## Cs2 Hg6 S7 (space group P4₂nm)
HSEsol results
lattice constant a: 13.944 Å
lattice constant c: 4.149 Å
measured: a = 13.958, c = 4.159 Å (tetragonal)

## orthorhombic SrPbO₃ (space group Pnma)
r²SCAN results
lattice constant a: 6.019 Å
lattice constant b: 8.361 Å
lattice constant c: 5.879 Å
measured: a = 5.954 Å (powder, diffraction, on the paper's own axes)

## CdI2-type TiCl₂
optB86b-vdW results
lattice constant a: 3.310 Å
lattice constant c: 6.203 Å
measured: a = 3.561, c = 5.875 Å

## Cu2 Y1 (space group Imma)
SCAN results
lattice constant a: 4.260 Å
lattice constant b: 6.869 Å
lattice constant c: 7.149 Å
measured: a = 4.308, b = 6.891, c = 7.303 Å (diffraction, on the paper's own axes)

## wurtzite CuH
r²SCAN results
lattice constant a: 2.830 Å
lattice constant c: 4.539 Å
measured: a = 2.893, c = 4.614 Å (wurtzite)

## K2 O5 Si2 (space group Cc)
PBE results
lattice constant a: 16.810 Å
lattice constant b: 11.399 Å
lattice constant c: 10.122 Å
cell angle β: 116.64 degrees

## rock-salt AgCl (space group Fm-3m)
PBE results
lattice constant a: 5.612 Å
measured: a = 5.55 Å (cubic)

## Ir1 Sn1 Zr1 (space group P6̄2c)
r²SCAN results
lattice constant a: 7.343 Å
lattice constant c: 7.405 Å
measured: a = 7.321, c = 7.322 Å (single crystal, single-crystal X-ray diffraction)

## orthorhombic ZnSiN2 (space group Pna21)
BEEF-vdW results
lattice constant a: 5.283 Å
lattice constant b: 6.322 Å
lattice constant c: 5.074 Å
measured: a = 5.246, b = 6.28, c = 5.022 Å (powder XRD, on the paper's own axes)

## Cu1 Rb2 S4 V1 (space group Fddd)
r2SCAN+D4 results
lattice constant a: 5.412 Å
lattice constant b: 13.312 Å
lattice constant c: 23.358 Å
measured: a = 5.448, b = 13.31, c = 23.431 Å (X-ray diffraction, on the paper's own axes)

## chalcocyanite (CuSO₄)
PBE results
lattice constant a: 8.434 Å
lattice constant b: 6.842 Å
lattice constant c: 5.068 Å
measured: a = 8.409, b = 6.709, c = 4.833 Å (diffraction, on the paper's own axes)

## hcp Zn
vdW-DF3-opt2 results
lattice constant a: 2.593 Å
lattice constant c: 5.167 Å
measured: a = 2.665, c = 4.947 Å (hcp, 298 K)